PBEsol predicts that Cs2SnGeI4Br2 (No. 47) (superlattice with a 1 + 1 repeat) has an electron effective mass of 0.23 m₀.
PBEsol predicts that InAlPBi (No. 156) has a N(E) within ~0.4 eV of E_F of 0.267 states/eV per atom.
SevenNet-0 (machine-learned potential) predicts that Na2MgGeO4 (No. 12) has an arithmetic mean of the Voigt and Reuss shear moduli of 67.86 GPa, a VRH-averaged elastic modulus E of 168.3 GPa and a max. Γ phonon freq. (computed cell) of 571.0 cm-1.
PBE predicts that NaLiAl2S4 (No. 156) (superlattice with a 1 + 1 repeat) has a formation energy per atom of -1.05 eV/atom.
PET-OMat-S (machine-learned potential) gives NaLiBi2Te4 (No. 119) (superlattice with a 1 + 1 repeat) a max. Γ phonon freq. (computed cell) of 160.6 cm-1.
Experiment gives Rh (Fm-3m) a volume of 13.75 Å³/atom (diffraction). LDA gives Rh (Fm-3m) an average volume per atom of 13.3 Å^3/atom.
HSEsol predicts that a sheet of InSe (two layers, parallel, Se over Se) has an electron affinity (EA) of 4.37 eV.
PBE predicts that LiCuF2 (No. 194) (remark: doubtful: it includes the strain energy of another functional's geometry) has a formation energy per atom of -1.83 eV/atom.